At the r²SCAN+D3(BJ)-ATM level, cubic BaZrO3 (Pm-3m) (remark: without LO-TO splitting) shows a maximum zone-center phonon frequency (no LO-TO splitting) of 503 cm⁻¹. When it is measured, the highest zone-centre phonon is 516 cm⁻¹ (cubic perovskite, single crystal, infrared reflectivity with Kramers-Kronig analysis).